Calculated properties

* Ti<sub>2</sub>CoNiSi<sub>2</sub> (titanium cobalt nickel silicide) [Pmn2<sub>1</sub>, #31], Hf atom occupying a Ti lattice site (site 2 of 2), 12.5% Hf: DFT-PBE density of states within about 0.4 eV of the Fermi level 0.705 states/eV per atom
* Ta2NbW3C5 [P1]: PET-MAD-S 1.6 (machine-learned potential) formation energy -0.31 eV/atom
* zinc-blende ZnSe (110) surface [F-43m, #216], 10.0 Å film: HSEsol electron affinity 3.53 eV; vs experiment: electron affinity 4.12 eV ((110) face, photoemission ionisation energy minus band gap)
* In3GaSe3S [Pm], sheet, 3 layers: PBE+D3(BJ) mean distance to the nearest neighbour 2.542 Å, height between the outermost atoms 21.71 Å, mean spacing of the layers 8.158 Å